First-principles data

Formula	Symmetry	Case	Functional	Remark	Result	experiment
rhombohedral Hf3O	R-3c	(11-23) facet	DFT (PBEsol)	-	WF 3.90 eV	-
triclinic Ag2IrWO6	P-1	-	DFT (r2SCAN)	the magnetic order is undecided	largest local moment 0.09 μ_B; μ0M 0.01 T; magnitude of the spin polarization at the Fermi level 8 %	-
orthorhombic CuZr2O5	P2_12_12_1	-	DFT (r2SCAN)	-	computed energy band gap 1.59 eV	-
monoclinic SbAs	P2/m	-	DFT (r2SCAN)	-	average volume per atom 27.9 A^3/atom	SbAs (R-3m): volume = 25.35 Å³/atom (diffraction)
ZnZrN2	I41/amd	(001) surface	DFT (r2SCAN)	-	VBM depth below vacuum 3.49 eV	-
trigonal Mn2CoSi3	P3	-	DFT (r2SCAN)	-	calculated density 6.16 g/cm^3; ΔE vs. competing phases 35 meV atom⁻¹; energy of cohesion 4.56 eV/atom; density of states at the Fermi level 0.36 per eV per atom	-
monoclinic BiV2O5	P2_1/c	-	r²SCAN+U	-	computed energy band gap 1.11 eV	-
monoclinic In5AlO4	C2/m	-	DFT (r2SCAN)	-	magnetization M 0.00 μ_B/atom	-
orthorhombic Ni3RuSb3	Cmcm	-	r²SCAN+rVV10	the magnetic order is undecided	magnetization M 0.09 μ_B/atom	-
orthorhombic Ti2WO6	Pmn2_1	-	r²SCAN+U	-	calculated density 5.34 g/cm^3; ΔE vs. competing phases 153 meV atom⁻¹	-
monoclinic CrRuTe3	P2_1/m	-	r²SCAN+rVV10	-	average volume per atom 23.3 A^3/atom	-
triclinic CaNF	P-1	-	DFT (r2SCAN)	-	magnetization M 0.00 μ_B/atom	-
orthorhombic Te2SO7	Pmn2_1	-	HSE06+D3	-	E_f -1.17 eV/atom	-
orthorhombic CaMoO3	Imma	-	r²SCAN+rVV10	-	calculated density 5.15 g/cm^3; energy of cohesion 6.00 eV/atom; density of states at the Fermi level 0.311 per eV per atom	CaMoO3 (perovskite type, Pnma): density = 5.171 g/cm³ (X-ray cell volume)
Ta3Fe3Co3ZnAl2	Imm2	-	DFT (r2SCAN)	-	magnetization M 0.00 μ_B/atom	-
tetragonal Rb2K2ZrPo4	P4/nmm	-	DFT (r2SCAN)	-	calculated density 5.22 g/cm^3; ΔE vs. competing phases 169 meV atom⁻¹; energy of cohesion 2.83 eV/atom; density of states at the Fermi level 0.38 per eV per atom	-